Computed values

LDA run on SnPtSe4 [P2/m], sheet, 2 layers finished: EA = 4.9 eV
PBE run on layered hexagonal AlN [P6₃/mmc], (101̄0) facet, film 8.6 angstroms in thickness finished: mean distance to the closest neighbouring atom = 1.891 Å, slab thickness between the outermost nuclei = 6.747 Å, smallest interatomic separation = 1.870 Å
HSE06@PBE run on Ge₃Si [P6₃mc], (101̄0) facet, 10.4 Å layer with hydrogen surface passivation finished: IP = 4.8 eV
BLYP run on CsRbPtI6 [F-43m] finished: E_f = -1.1 eV atom⁻¹
PET-OMat-S (machine-learned potential) run on half-Heusler TaCoSb, (110) facet, film 8.4 angstroms in thickness finished: surface energy = 0.9 J m⁻²
PBEsol run on MgTa₂O₆ [P4₂/mnm], Hf on the Ta site, 1 out of 8 finished: calculated widest gap in the density of states around EF = 3.077 eV, calculated HOMO-LUMO energy gap ΔEHL = 0.000 eV [expt.: MgTa2O6 (P42/mnm): optical gap = 4.28 eV (at an unstated temperature, from the absorption edge in transmission, on a single crystal)]
HSE06 run on Hf₂TiS₃Se₃ [Cm], sheet, thickness of 2 layers finished: calculated VBM–CBM gap = 1.0 eV
r2SCAN run on TaNb₂C₃ [I4/mmm], (001) facet, film 20.0 angstroms in thickness (remark: doubtful: it includes the strain energy of another functional's geometry) finished: surface energy = 1.5 J m⁻²
bond-order (force field) run on zinc-blende CdSe [F-43m], (110) surface, 10.9 Å film finished: surface energy = 0.7 J m⁻²
PBEsol run on VNi2, (001) film, about 8 Å thick, with Pt for the outermost Ni finished: vacuum work function = 5.2 eV
revPBE run on ScInAlN₃ [P3m1], (112̄0) facet, film 7.8 angstroms in thickness (remark: doubtful: it includes the strain energy of another functional's geometry) finished: surface energy = 1.9 J m⁻²
PBEsol run on Cs₅RbAu₂Ge₈ [Pm] finished: average nearest-neighbor distance around Rb (CN = 12) = 3.814 Å, average nearest-neighbor distance around Cs (CN = 12) = 3.860 Å